First-principles data

Zr₄HfCN₄ (Imm2) was studied in HSE06, where its calculated band-gap energy equals 0.00 eV.
Sr₄Te₃Se₅ (P1) was studied in rev-vdW-DF2 (remark: doubtful: the gap is so narrow that the bands may be inverted), where its electron effective mass m* equals 0.15 m0.
The point defect Pb_Sn in SnCaSr₂Te₄ (P2/m) (sublattice concentration 1/4) was studied in rev-vdW-DF2 (remark: doubtful: it includes the strain energy of another functional's geometry), where its ΔE_sub equals -0.26 eV.
The (010) surface of Cd4HgS4Se (Imm2) (8.3 Å film) was studied in HISS, where its calculated lowest direct bandgap equals 2.305 eV.
InAuZr (P6₃mc) was studied in PET-OMAD-S (machine-learned potential), where its V/N equals 20.2 Å³/atom.
The point defect Zn_Fe (site 2 of 2) in Fe₆MnGe (P6̄m2) (sublattice concentration 1/18) was studied in PBEsol (remark: doubtful), where its ΔE_sub equals 0.53 eV.
Within r2SCAN, the point defect C_N (site 5 of 7) in Ti₃Hf₄N₇ (R3m) (14.3% C doping) is found to have an electronic density of states near the Fermi level (within about 0.4 eV) of 0.323 states/eV per atom.
Within optB88-vdW, the (100) Pt₂Ca₂Ge surface (Fdd2) (9.7 Å thick film) is found to have a vacuum work function of 3.59 eV.
Within r2SCAN, the (112̄0) BiInO₂ surface (R3̄m) (8.4 Å thick film) is found to have a nearest-neighbor distance averaged over all atoms of 2.183 Å, a film thickness measured between the outermost atomic centers of 6.696 Å and a closest atom–atom distance of 2.037 Å.
Within optB88-vdW, the point defect C_Si in ZnCu₂SiS₄ (Pmn2₁) (sublattice concentration 1/4) (remark: doubtful: it includes the strain energy of another functional's geometry) is found to have a ΔE_sub of 3.96 eV.
Within r2SCAN+SOC, the (101) CuNb₂ surface (I4/mcm) (7.6 Å thick film) is found to have an electronic density of states near the Fermi level (within about 0.2 eV) of 1.199 states/eV per atom.
Within PET-OMAD-S (machine-learned potential), the point defect Pt_Ta (13-fold site) in Ta₂Se (P4/nmm) (sublattice concentration 1/16) (remark: doubtful: it includes the strain energy of another functional's geometry) is found to have a ΔE_sub of 0.42 eV.
Within r2SCAN, the point defect V_Te× (site 3 of 4) in HgCd₂SeTe₂ (P3m1) (36-atom supercell) is found to have an average nearest-neighbor outward relaxation at the defect site of -0.133 Å and a maximum change in position of a host atom of 2.119 Å.
Within PBEsol, the (112̄0) NiPd₂Co₂ surface (R3m) (5.2 Å thick film) is found to have a γ_surf of 2.15 J m⁻².
Within PET-MAD-S 1.6 (machine-learned potential), the (001) ZnZr₂N surface (Cmcm) (4.4 Å thick film) is found to have a γ_surf of 1.73 J m⁻².
Within MACE-MPA-0 (machine-learned potential), the point defect V_Ge× (next to 2 Ge, 3 Si and 5 W) in MoW₄Ge₅Si₅ (Cm) (30-atom simulation cell, with respect to the elemental phases) is found to have a formation energy E_f of 1.03 eV.
The point defect V_Nb× (site 3 of 3) in Nb₃TaHf₃C₇ (Cm) (42-atom supercell) was studied in N12, where its electronic density of states near the Fermi level (within about 0.4 eV) equals 0.315 states/eV per atom.
Within HSE06, the (001) surface of Nb2Mo (I4/mmm) (19.4 Å film) is found to have a calculated band-gap energy of 0.00 eV.
Within HSE06, the point defect Co_Sc× in SnCuCoSc (F4̄3m) (32-atom simulation cell, with respect to the elemental phases) (remark: doubtful: it includes the strain energy of another functional's geometry) is found to have a formation energy E_f of -5.77 eV.
Within LDA, the point defect Pb_Ge in stannite-type ZnCu₂GeTe₄ (sublattice concentration 1/4) is found to have a ΔE_sub of 0.04 eV.
Within HSE06, wolframite-type WMgO₄ is found to have a lattice parameter a of 4.691 Å, a b-axis length of 5.685 Å, a unit-cell edge length c of 4.918 Å and a lattice parameter β (conventional cell) of 90.67 degrees. Experimentally, it has a = 4.689, b = 5.675, c = 4.928 Å (wolframite, powder x-ray diffraction, on the paper's own axes).
The (100) surface of CaRhIrSn2 (P4/nmm) (6.6 Å film) was studied in vdW-DF3-opt1 (remark: doubtful: it includes the strain energy of another functional's geometry), where its γ_surf equals 1.18 J m⁻².
Au substituting for Zn in ZnHgSSe (Cm) (under -3% of biaxial strain in the (10-10) plane (on the ordered crystal's own axes), 25% Au) was studied in HSE06, where its calculated max. energy gap near EF equals 0.474 eV and its calculated energy separation between the highest filled and lowest empty states equals 0.000 eV.
Al₄CuRh₅ (P4/mmm) was studied in PBEsol (remark: without LO-TO splitting), where its highest Γ-point phonon frequency equals 403 cm^-1.